Computed values

| Compound | Space group | System | observed | Functional | Remark | Result |
|---|---|---|---|---|---|---|
| perovskite RuCaO$_{3}$ (100) | - | t$_{film}$ = 8.3 Å | - | r2SCAN | - | DOS spin polarization near E$_{F}$ -98.59 %; largest on-site spin moment 1.057 Bohr magnetons |
| TiZrPbSnO$_{6}$ | R3m | - | - | PBEsol | - | maximum zone-centre vibrational frequency of the computational cell 793.4 cm⁻¹; harmonic mean of the directional hole effective masses 0.696 m_0; isotropic shear modulus μ (Hill approximation) 41.96 GPa; Young's modulus (Voigt–Reuss–Hill average) 113.7 GPa; c$_{11}$ 232.5 GPa; c$_{12}$ 115.8 GPa |
| Hf5C2N3 | C2/m | O substituting for N (site 2 of 2), 1 in 9 | - | PBE | - | unit-cell parameter a 5.637 Å; unit-cell edge length b 3.253 Å; lattice constant c 13.38 Å; ⟨d⟩ from the doped site to its 6 NNs 2.386 Å; relative change in mean atomic volume 0.254 % |
| rutile HfO$_{2}$ (100) | - | t$_{film}$ = 12.1 Å | bulk HfO2 (phase not stated): band gap 5.65 eV (300 K) | HSE06@PBE | - | calculated bandgap 5.85 eV |
| Zn$_{2}$GeSiN$_{4}$ | Pc | neutral $\mathrm{Si_{Ge}}$, supercell size: 32 atoms, reference: pure elements | - | SevenNet-l3i5 (machine-learned potential) | - | E$_{f}$ -2.26 eV |
| NaGaGe2O6 | C2/c | - | - | PBEsol | - | ΔH$_{f}$ -1.86 eV/atom |
| orthorhombic AlBr4Li | Cmmm, #65 | neutral Li vacancy, 48-atom supercell, referenced to the pure elements | - | revPBE | doubtful: it includes the strain energy of another functional's geometry | E$_{f}$ 3.34 eV |
| AlLiO$_{2}$ | P4$_{1}$2$_{1}$2 | neutral $\mathrm{Al_{i}}$, supercell of 32 atoms | - | HSE06@PBE | doubtful | calculated widest gap in the density of states around E$_{F}$ 2.062 eV |
| HgK$_{4}$P$_{2}$ | R$\bar{3}$m | $\mathrm{Sr_{K}}$ (10-fold site), sublattice concentration 1/16 | - | SevenNet-0 (machine-learned potential) | - | substitutional energy -0.79 eV |
| NbS2 | - | neutral Nb-on-S antisite in a sheet, 36-atom cell | - | optB88-vdW | - | DOS within ~0.4 eV of E$_{F}$ 0.601 states/eV per atom |
| lonsdaleite (C) | - | (10$\bar{1}$0) face, 10.8-Å-thick slab passivated with hydrogen | bulk C (diamond, Fd-3m): band gap 5.33 eV (indirect) | HSEsol | - | calculated bandgap 2.76 eV |
| CuNi (11$\bar{2}$0) | P$\bar{6}$m2 | t$_{film}$ = 3.7 Å | - | PBEsol | - | specific surface energy 2.31 J/m² |
| TiCoO$_{3}$ | R$\bar{3}$ | - | ordered moment 3.08 μB (ilmenite, for Co, 1.5 K, neutron powder diffraction) | PW91 | - | largest on-site spin moment 2.566 Bohr magnetons |
| Sn$_{3}$Se$_{4}$S$_{2}$ | P$\bar{1}$ | free-standing 2D crystal, layer count 1 | - | r2SCAN+D3(BJ) | - | cleavage energy E$_{cl}$ 0.29 J/m² |
| Cd$_{5}$S$_{3}$SeTe (11$\bar{2}$0) | R3m | t$_{film}$ = 6.4 Å | - | PBE | - | E$_{vac}$ − E$_{CBM}$ 4.00 eV |
| Ti$_{2}$ZrN$_{3}$ | P$\bar{3}$m1 | neutral $\mathrm{V_{Ti}}$, supercell of 24 atoms | - | r2SCAN | - | avg. 1NN radial relaxation around the defect (+ outward, − inward) 0.097 Å; max. displacement of host atoms 0.110 Å |
| SrBa | Pm$\bar{3}$m | - | - | WC | - | DOS within ~0.4 eV of E$_{F}$ 1.510 states/eV per atom |
| nickeline (NiAs) | P6$_{3}$/mmc | (11$\bar{2}$0) face, t$_{film}$ = 5.5 Å | - | PBE | - | electron work function 4.83 eV |
| PbZn$_{2}$Cd$_{2}$GeO$_{8}$ | Pmm2 | - | - | PBE | - | avg. distance from Ge to its 6 NNs 2.018 Å |
| GeSi$_{2}$N$_{4}$ | Pm | - | - | PET-OMat-S+D3(BJ) (machine-learned potential) | - | ΔH$_{f}$ -0.90 eV/atom |
| SnGe4Si | P3m1 | (11-20) surface, 6.2 Å film, hydrogen-capped | - | PBE | - | E$_{vac}$ − E$_{CBM}$ 3.54 eV |
| SiGe | P3m1 | - | Si0.5Ge0.5 (alloy, amorphous): optical gap 1.43 eV (film, hydrogenated a-Si,Ge:H, about 50 at.% Ge, magnetron sputtered, Tauc plot) | r2SCAN | - | calculated widest gap in the density of states around E$_{F}$ 0.632 eV; calculated energy of the lowest unoccupied state relative to the highest occupied state 0.632 eV |
| NiCoGeSi | - | thin film exposing the (001) face, ca. 9 Å thick, in the ordered crystal's own setting, outermost Co sites occupied by Ru | - | PBEsol | - | DOS within ~0.2 eV of E$_{F}$ 0.412 states/eV per atom |
| MoWSe$_{4}$ | C2/m | free-standing 2D crystal, 2-layer-thick film | - | PBEsol | - | E$_{vac}$ − E$_{CBM}$ 3.93 eV |
| NbOI$_{2}$ | C2 | free-standing 2D crystal, 3-layer-thick film | - | r2SCAN+D3(BJ) | - | ionization energy 5.48 eV |
| Ti$_{2}$GeO$_{6}$ | C2 | - | - | PBEsol | doubtful | harmonic mean of the directional hole effective masses 2.723 m_0 |
| wurtzite MgO (11$\bar{2}$0) | P6$_{3}$mc | t$_{film}$ = 8.3 Å | - | PBEsol | - | average distance from each atom to its closest neighbor 1.934 Å; film thickness (nucleus to nucleus) 6.564 Å; minimum nearest-neighbour distance 1.903 Å |
| CsCl-type AlNi (110) | - | t$_{film}$ = 10.1 Å | - | PBE | - | DOS within ~0.2 eV of E$_{F}$ 0.525 states/eV per atom |
| CrPSe$_{4}$ | C2/m | free-standing 2D crystal, layer count 1 | - | HSE06 | - | ionization energy 6.00 eV |
| Sn$_{2}$ZnMgO$_{6}$ | R3 | - | - | PBE+D3(BJ) | - | calculated widest gap in the density of states around E$_{F}$ 1.949 eV; calculated energy of the lowest unoccupied state relative to the highest occupied state 1.949 eV |
| 3R-MoSe$_{2}$ | R3m | free-standing 2D crystal, layer count 1 | - | HSE06@PBE | - | E$_{vac}$ − E$_{CBM}$ 3.35 eV |
| face-centered cubic Pt | - | $\mathrm{Cd_{Pt}}$, sublattice concentration 1/27 | - | PBE | - | unit-cell parameter a 3.978 Å; ⟨d⟩ from the doped site to its 12 NNs 2.819 Å; relative change in mean atomic volume 0.722 % |